Sc<sub>6</sub>OsTe<sub>2</sub> (scandium osmium telluride) (P-62m, no. 189)
functional: r2SCAN meta-GGA
cell length a: 7.712 Å
cell length c: 3.883 Å
lab value: a = 7.627, c = 3.864 Å (diffraction)

Y<sub>2</sub>Sc<sub>5</sub>AlN<sub>8</sub> (yttrium scandium aluminum nitride) (C2/m, no. 12), O substitutional on N (next to 4 Sc and 2 Y), on 1 of 16 sublattice sites
functional: r2SCAN+D3(BJ)
remark: doubtful: it includes the strain energy of another functional's geometry
substitution energy: -3.15 eV

SrPd2Al (Pmmn), (100) surface, 8.6 Å film
functional: r2SCAN meta-GGA
mean nearest-neighbour distance: 2.659 Å
z<sub>max</sub> − z<sub>min</sub> of the slab's atomic positions: 6.577 Å
closest atom–atom distance: 2.474 Å

RuNi5 (Pmmn), (010) surface, 11.2 Å film
functional: HSE06 hybrid DFT
WF: 4.44 eV

intermetallic Y<sub>4</sub>Rh<sub>3</sub>Bi<sub>8</sub> (P-4m2, no. 115), neutral Y antisite on the Bi site (site 2 of 4), vs. pure elements, 30 atoms/cell
functional: r2SCAN+SOC
remark: doubtful: it includes the strain energy of another functional's geometry
defect formation energy: -0.35 eV

intermetallic Pt<sub>8</sub>Pd (I4/mmm, no. 139), (110) surface, 11.7 Å thick layer
functional: r2SCAN meta-GGA
mean nearest-neighbour distance: 2.748 Å
z<sub>max</sub> − z<sub>min</sub> of the slab's atomic positions: 9.707 Å
closest atom–atom distance: 2.735 Å

YHf2Zn6 (P6/mmm), neutral Y-on-Zn antisite, 27-atom cell, from the pure elements
functional: r2SCAN meta-GGA
defect formation energy: 2.62 eV

intermetallic ZrTa<sub>2</sub>Ir<sub>2</sub>Ga<sub>2</sub> (R-3m, no. 166), (10-11) surface, 7.4 Å thick layer
functional: r2SCAN+SOC
remark: doubtful: it includes the strain energy of another functional's geometry
surface energy: 2.33 J/m2

Ba6Mg5Ag (Cmmm)
functional: r2SCAN+SOC
calculated band gap: 0.00 eV

intermetallic CoNi<sub>14</sub>Cu (Amm2, no. 38), neutral Ni vacancy defect (site 2 of 7), vs. pure elements, 48 atoms/cell
functional: DFT (PBEsol)
defect formation energy: 1.57 eV

CsCaHF<sub>2</sub> (P4/mmm, no. 123), Sr substitutional on Cs, on 1 of 8 sublattice sites
functional: r2SCAN meta-GGA
substitution energy: 1.88 eV

Fe<sub>5</sub>Al<sub>4</sub>Si (iron aluminum silicide) (P4/mmm, no. 123), (110) surface, 4.0 Å thick layer
functional: vdW-DF2
remark: doubtful
DOS near E<sub>F</sub> (about ±0.2 eV): 1.010 states/eV per atom

intermetallic Sc<sub>3</sub>Pt<sub>2</sub>Al (Immm, no. 71)
functional: MACE-MPA-0 (machine-learned potential)
mean atomic volume: 19.2 Å^3/atom

L12 Mn<sub>3</sub>Sb, (111) surface, 6.5 Å thick layer
functional: DFT (PBEsol)
magnetic moment per atom: 1.43 μB/atom

AgGaP<sub>2</sub>Se<sub>5</sub>S (P1, no. 1)
functional: HSE06+D3
calculated band gap: 1.63 eV

Au7Zn2Ga2 (Imm2)
functional: MACE-MPA-0 (machine-learned potential)
mean atomic volume: 17.5 Å^3/atom